Simulation summary

1. TiNbMo2O6 (R3, rhombohedral), 2.5 GPa: HSE largest atomic spin magnetic moment 1.979 μ_B
2. CuV2O6 (P-1, triclinic), biaxial ε_∥ = -1.6%, (001) plane: PBEsol+U largest atomic spin magnetic moment 0.677 μ_B [experimental value: CuV2O6 (P-1): ordered moment 0.72 μB (for Cu, assuming one of two possible magnetic structures, extrapolated to 0 K, by neutron diffraction, on a powder)]
3. Mg2In3MnS8 (R-3m), at 1.5 GPa: HSE largest atomic spin magnetic moment 4.167 μ_B
4. MnPtO4 (C2/m, monoclinic): LAK largest atomic spin magnetic moment 3.002 μ_B
5. AuMnS2 (P2/c, monoclinic): HSE largest atomic spin magnetic moment 2.134 μ_B
6. LiCoAs2O7 (C2, monoclinic): PBE+U largest atomic spin magnetic moment 3.120 μ_B
7. Sr2NiO4 (Fd-3m, cubic): PBEsol+U largest atomic spin magnetic moment 2.051 μ_B
8. NiWO4 (P2/c, monoclinic), uniaxial [010] strain of +3%: WC largest atomic spin magnetic moment 1.568 μ_B [experimental value: NiWO4 (P2/c): ordered moment 2.25 μB (for Ni, by neutron diffraction, on a single crystal)]
9. DyAgCu4 (F-43m), -1% biaxial strain in the (111) plane: GGA-PBEsol largest atomic spin magnetic moment 4.768 μ_B, mean in-plane normal stress in the tension-positive convention -1.958 GPa
10. NpPd2Si2 (I4/mmm, tetragonal): GGA-PBEsol largest atomic spin magnetic moment 3.551 μ_B
11. HoY2O4I (P4/mmm, tetragonal): GGA-PBEsol largest atomic spin magnetic moment 3.831 μ_B
12. Sc2Fe3CoSi4 (Pma2, orthorhombic): GGA-PBE largest atomic spin magnetic moment 1.530 μ_B
13. MgMnF6 (Fm-3m, cubic), parallel spins: HSE largest atomic spin magnetic moment 2.829 μ_B
14. CsOsBr6 (R-3m), at 1 GPa: vdW-DF2 largest atomic spin magnetic moment 1.925 μ_B
15. SrCo2O3 (Cmmm, orthorhombic), +3.38% shear, axes [001] and [010]: GGA-PBEsol (remark: doubtful) largest atomic spin magnetic moment 1.162 μ_B
16. CoBiO3 (Pm-3m, cubic): SCAN largest atomic spin magnetic moment 0.000 μ_B [experimental value: CoBiO3 (tetragonal, P4mm): ordered moment 3.24 μB (for Co)]
17. VMo2Se4Te2 (P3m1), on the lattice of NbMo2Se4Te2: HSE largest atomic spin magnetic moment 1.375 μ_B
18. NiTa2Cl12 (P-1, triclinic), uniaxial [100] strain of -2.4%: LDA largest atomic spin magnetic moment 1.344 μ_B
19. MnPdO4 (C2/m): r2SCAN+D3(BJ) largest atomic spin magnetic moment 2.924 μ_B
20. Sc5MnPd4 (P4/mmm), spins alternating (001) planes: r²SCAN (remark: doubtful) largest atomic spin magnetic moment 3.872 μ_B, energy referenced to the solution from a ferromagnetic initial guess -18.83 meV per Mn atom
21. CrBr2 (Cmc2_1, orthorhombic): LDA (remark: not the ground state) largest atomic spin magnetic moment 3.478 μ_B
22. MoTlOCl4 (C2, monoclinic), uniaxial [001] strain of +3%: rev-vdW-DF2 largest atomic spin magnetic moment 0.773 μ_B, strain energy E_s 1.695 meV/atom, axial stress under uniaxial loading (tensile positive) 0.842 GPa
23. Na2Li2RhO4 (C2/m): HSE largest atomic spin magnetic moment 0.641 μ_B
24. GdAlH6 (R-3m, rhombohedral): LDA largest atomic spin magnetic moment 6.898 μ_B
25. Sr2MnWO6 (P2_1/c, monoclinic), +2.4% biaxial (100) strain at constant perpendicular cell length: r2SCAN+rVV10 (remark: not the ground state) largest atomic spin magnetic moment 4.361 μ_B, strain energy E_s 14.30 meV/atom, mean in-plane normal stress in the tension-positive convention 7.098 GPa [experimental value: unstrained Sr2MnWO6 (P21/c): ordered moment 4.54 μB (for Mn, 2.4 K, neutron powder diffraction)]
26. ScNi2TaO6 (R3, rhombohedral): AM05 largest atomic spin magnetic moment 1.355 μ_B
27. BaCrS2 (P4/nmm, tetragonal), ↑↑↓↓ spin order: GGA-PBEsol largest atomic spin magnetic moment 3.184 μ_B, E − E(FM start) 32.91 meV per Cr atom
28. LiOsCl6 (R-3m, rhombohedral), 1 GPa: GGA-PBEsol largest atomic spin magnetic moment 1.868 μ_B
29. ZrV2S4 (Cm, monoclinic), lattice fixed to that of ZrV2Se4: OFR2 largest atomic spin magnetic moment 2.376 μ_B
30. Ce3Pt4Ge2Si2 (Immm, orthorhombic), 6 GPa: HSE largest atomic spin magnetic moment 0.964 μ_B
31. TiFe2Sn (P4/mmm, tetragonal), lattice fixed to that of TiFe2Al: r²SCAN largest atomic spin magnetic moment 0.000 μ_B
32. C14H24N2NiO15P4 (C2/c, monoclinic), 0.5 GPa: r2SCAN+rVV10 largest atomic spin magnetic moment 1.683 μ_B